formula & symmetry & system & functional & remark & result & experimental value \\
\hline
LuIn2Ga & P4/mmm & +1.6% uniaxial strain along [100], other dimensions held & DFT-PBEsol & doubtful & energy relative to the unstrained cell 1.521 meV/atom & - \\
cubic InTe (indium monotelluride) & Pm$\bar{3}$m, no. 221 & - & DFT-PBEsol & - & volume 27.1 Å³/atom & InTe (Fm-3m): volume = 29.22 Å³/atom (diffraction) \\
rock-salt HfC & Fm-3m & - & MACE-MPA-0 (machine-learned potential) & - & volume 12.6 Å³/atom & - \\
trigonal GaAlBN$_{3}$ & P3m1, no. 156 & at 3 GPa & GLLB-SC & - & hole mass (harmonic mean over directions) 0.806 m_e & - \\
trigonal Se (selenium) & P3$_{1}$21, no. 152 & -1% uniaxial strain along [11-20] & r2SCAN+D3(BJ) & doubtful: it relaxed to a cell whose proportions differ from the given one's by over 8% & volume 26.7 Å³/atom & unstrained Se (P3121): volume = 26.10 Å³/atom (diffraction) \\
trigonal LaYSc$_{2}$O$_{6}$ & P$\bar{3}$m1, no. 164 & - & DFT (r2SCAN) & - & calculated band gap 3.73 eV & - \\
trigonal VW$_{2}$MoS$_{8}$ & P3m1, no. 156 & at 2 GPa & PBE+D3(BJ) & - & net moment 0.06 μB/atom & - \\
tetragonal NaLaZr$_{2}$O$_{6}$ & P4/mmm, no. 123 & at 9 GPa & DFT-PBE & doubtful & lattice constant a 4.025 Å; lattice constant c 8.243 Å; mean distance to the nearest neighbour 2.184 Å; mean distance from the Zr site to its 6 nearest neighbours 2.044 Å & - \\
cubic Cs$_{2}$TlNiF$_{6}$ & Fm$\bar{3}$m, no. 225 & at 5 GPa & DFT (LDA) & - & net moment 0.10 μB/atom & - \\
monoclinic Ge$_{2}$Bi$_{2}$Te$_{5}$ & Cm, no. 8 & +3% biaxial strain in the (010) plane & PET-OMAD-S (machine-learned potential) & - & volume 33.1 Å³/atom & - \\
hexagonal Hf$_{3}$Co$_{2}$PtPb$_{3}$ & P$\bar{6}$, no. 174 & - & DFT-PBE & - & lattice constant a 7.349 Å; lattice constant c 7.310 Å & - \\
TiBi2AlO6 & R3 & - & MACE-MPA-0 (machine-learned potential) & - & lowest optical phonon at the zone centre (negative if imaginary) 72.34 cm⁻¹ & - \\
WMoSe4 & Pmmn & +1% uniaxial strain along [010] & MACE-MPA-0+D3(BJ) (machine-learned potential) & without LO-TO splitting & top optical phonon 321 cm-1 & - \\
hexagonal YLuO$_{3}$ & P6$_{3}$/mmc, no. 194 & -2.4% uniaxial strain along [0001] & DFT-PBEsol & - & energy relative to the unstrained cell 4.782 meV/atom; uniaxial stress, positive in tension -4.189 GPa & - \\
monoclinic ordered Si$_{2.5}$Ge$_{0.5}$N$_{4}$ & Pm, no. 6 & - & GFN1-xTB (tight binding) & - & volume 11.6 Å³/atom & - \\
tetragonal SrAl$_{2}$HfO$_{6}$ & P4/mmm, no. 123 & - & hybrid DFT (HSE06) & - & calculated smallest direct gap 4.329 eV & - \\
Co2CuPtAl4 & P1 & -0.8% uniaxial strain along [001] & PET-OMAD-S (machine-learned potential) & - & energy relative to the unstrained cell 0.550 meV/atom; uniaxial stress, positive in tension -1.707 GPa & - \\
GePb3 & P-4m2 & - & SCAN & doubtful & mean Fermi velocity 5.901 10⁵ m/s & - \\
monoclinic ordered Zr$_{0.25}$Ti$_{0.75}$O$_{2}$ & Cm, no. 8 & -1% biaxial strain in the (100) plane & DFT-PBE & - & longest distance from O to its first shell of neighbours 2.204 Å; strain normal to the (100) plane 1.002 % & - \\
LiAlSe2 & R3m, No. 160 & - & DFT-PBEsol & - & energy of formation -0.93 eV/atom & - \\
InNbP2Br2 & P2/m & - & PBE+D3(BJ) & - & volume 24.3 Å³/atom & - \\
D022 niobium trialuminide & - & - & DFT-PBEsol & - & energy of formation -0.43 eV/atom & - \\
ordered Hf$_{0.5}$Zr$_{0.5}$Se$_{2}$ & - & freestanding sheet & DFT-PBE & doubtful & mean electron mass 0.30 m_e & - \\
monoclinic Ba$_{2}$Sb$_{2}$O$_{5}$ & P2$_{1}$/c, no. 14 & +2% biaxial strain in the (001) plane, other dimensions held & CHGNet 0.3.0 (machine-learned potential) & - & energy relative to the unstrained cell 3.931 meV/atom; mean in-plane stress, positive in tension 1.383 GPa & - \\